Calculated properties

At the DFT (LDA) level, YScN<sub>2</sub> (yttrium scandium nitride) (P-4m2) shows a calculated energy band gap of 1.7 eV.

According to DFT (LDA), calcium selenide (P6<sub>3</sub>/mmc) has a calculated E<sub>g</sub>^dir of 2.337 eV. When CaSe (phase not stated) is measured, the smallest direct gap is 4.9 eV (2 K, at X).

At the PET-OMAD-S (machine-learned potential) level, β-cristobalite-type GeO2 (I-42d) (remark: without LO-TO splitting) shows a highest Γ-point phonon frequency of 890 cm-1. When GeO2 (rutile-type, P42/mnm) is measured, the highest zone-centre phonon is 873 cm⁻¹ (300 K, micro-Raman spectroscopy).

At the PET-OMat-S+D3(BJ) (machine-learned potential) level, B<sub>4</sub>PAsSb<sub>2</sub> (I-42m) (remark: without LO-TO splitting) shows a highest Γ-point phonon frequency of 710 cm-1.